DFT results

Calculations on an Ir-on-Se substitution (site 1 of 2) in γ-gallium monoselenide (R3m) (sublattice concentration 1/14) with HSE06 yield a calculated widest band gap in the vicinity of the Fermi level of 1.495 eV and a calculated energy separation between the highest filled and lowest empty states of 0.000 eV. In the lab, undoped GaSe (R3m) shows a band gap of 2.0 eV.